(NH4)3Al2(PO4)3 (C2/c): calculated and measured properties

Volume: calculated: r2SCAN 8.76 Å³/atom | expt.: 8.77 Å³/atom (293 K, diffraction)